## Pt$_{4}$NiAu in P4/mmm
r²SCAN results
lattice constant a: 2.773 Å
lattice constant c: 11.65 Å
density: 19.21 g/cm³
mean distance to the nearest neighbour: 2.685 Å
shortest distance between two atoms: 2.597 Å

## Ag$_{3}$P$_{11}$ in Cm, Cd-on-Ag substitution (site 3 of 3), site fraction 1/6
r²SCAN results
lattice constant a: 13.07 Å
lattice constant b: 7.572 Å
lattice constant c: 6.650 Å
mean distance from the doped site to its 4 nearest neighbours: 2.576 Å
change in volume per atom: 1.055 %

## MoNiB2 in P21/m
r²SCAN results
lattice constant a: 3.688 Å
lattice constant b: 3.033 Å
lattice constant c: 6.609 Å
density: 7.977 g/cm³
mean distance to the nearest neighbour: 1.973 Å
β of the conventional cell: 97.03 °

## BaPdP in P2$_{1}$3
r²SCAN results
lattice constant a: 6.600 Å

## CdSn$_{2}$Se$_{3}$ in I4/mmm
r²SCAN+rVV10 results
lattice constant a: 4.191 Å
lattice constant c: 17.54 Å
density: 6.325 g/cm³
mean distance to the nearest neighbour: 2.819 Å
mean distance from Se to its 6 nearest neighbours: 2.950 Å

## Cu$_{3}$Nb$_{2}$O$_{8}$ in P-1
PBEsol results
remark: not the ground state
lattice constant a: 5.184 Å
lattice constant b: 5.431 Å
lattice constant c: 6.006 Å
measured: a = 5.183, b = 5.486, c = 6.014 Å (triclinic, Cu3NbTaO8 type, 300 K, single crystal X-ray diffraction, on the paper's own axes)

## Si$_{4}$C$_{3}$Ge in Pmn2$_{1}$
r²SCAN results
lattice constant a: 3.203 Å
lattice constant b: 5.782 Å
lattice constant c: 10.80 Å
density: 3.669 g/cm³
mean distance to the nearest neighbour: 1.949 Å
shortest distance between two atoms: 1.866 Å

## TaMn$_{4}$Rh in F-43m, vanadium-on-Mn substitution, site fraction 1/16
r²SCAN results
lattice constant a: 6.654 Å
mean distance from the doped site to its 6 nearest neighbours: 2.372 Å
change in volume per atom: 0.891 %

## La$_{3}$RhAl$_{3}$Sn$_{2}$ in P31m, Ge-on-Sn substitution, site fraction 1/6
r²SCAN results
lattice constant a: 7.495 Å
lattice constant c: 4.516 Å
mean distance from the doped site to its 9 nearest neighbours: 3.120 Å
change in volume per atom: -1.490 %

## Nb5Si2P in Fmmm
r²SCAN results
lattice constant a: 9.242 Å
lattice constant b: 9.245 Å
lattice constant c: 11.85 Å

## strontium titanate in P2$_{1}$/m
HSE06 results
lattice constant a: 5.814 Å
lattice constant b: 3.845 Å
lattice constant c: 7.882 Å
density: 3.717 g/cm³
mean distance to the nearest neighbour: 1.948 Å
β of the conventional cell: 111.5 °
measured: SrTiO3 (Pm-3m): density = 5.13 g/cm³ (synthetic)

## ZrPd$_{2}$Au in I4/mmm
r²SCAN results
lattice constant a: 4.062 Å
lattice constant c: 8.104 Å
density: 12.44 g/cm³
mean distance to the nearest neighbour: 2.869 Å
shortest distance between two atoms: 2.869 Å

## ScCrO$_{4}$ in Cmcm, Mn-on-Cr substitution, site fraction 1/6
r²SCAN results
lattice constant a: 5.623 Å
lattice constant b: 8.345 Å
lattice constant c: 6.552 Å
mean distance from the doped site to its 4 nearest neighbours: 1.687 Å
change in volume per atom: -0.858 %

## InSbS2 in R-3m
r²SCAN results
lattice constant a: 3.725 Å
lattice constant c: 24.90 Å
density: 5.005 g/cm³
mean distance to the nearest neighbour: 2.624 Å
mean distance from Sb to its 2 nearest neighbours: 2.680 Å

## TiCoPtAl in I-4m2
r²SCAN results
lattice constant a: 3.928 Å
lattice constant c: 7.030 Å

## UO$_{2}$Br in Cmcm
rVV10 results
lattice constant a: 4.169 Å
lattice constant b: 20.17 Å
lattice constant c: 4.023 Å
density: 6.869 g/cm³
mean distance to the nearest neighbour: 2.335 Å
mean spacing of the layers: 10.09 Å
measured: a = 4.106, b = 20.2, c = 3.98 Å (diffraction, on the paper's own axes)